{"formula": "ZrTa2Mo", "sg": "Immm, No. 71", "xc": "DFT (r2SCAN)", "permittivity at 633 nm (ε1)": -1.8, "permittivity at 633 nm (ε2)": 21}
{"formula": "NiSe", "sg": "P-3m1, No. 164", "xc": "r2SCAN+rVV10", "volume [Å³ per atom]": 18.4, "measured": "NiSe (P63/mmc): volume 15.51 Å³/atom (diffraction)"}
{"formula": "Y2Ni5Zn5", "sg": "Pmmm, No. 47", "xc": "DFT (r2SCAN)", "width of hyperbolic range [eV]": 0.00, "mean interband ε2 from 800 to 2500 nm": 34}
{"formula": "Sc(NH3)(NH2)F2", "sg": "P2_1/c, No. 14", "xc": "r2SCAN+rVV10", "energy above hull [meV/atom]": 0.0, "cohesive energy [eV/atom]": 4.27, "density [g/cm³]": 2.18}